Simulation summary

* orthorhombic IrC₂ (Immm): PBEsol mean atomic volume 10 Å^3/atom
* rock salt BaO, +2.4% uniaxial deformation along [001]: rev-vdW-DF2 mean atomic volume 22 Å^3/atom
* orthorhombic MgHgBeS₃ (Imm2), under biaxial strain of -1.5% in the (001) plane: HSEsol+SOC mean atomic volume 20 Å^3/atom
* rock salt GaN: vdW-DF3-opt1 mean atomic volume 10 Å^3/atom [experimental value: GaN (P63mc): volume = 11.52 Å³/atom (diffraction)]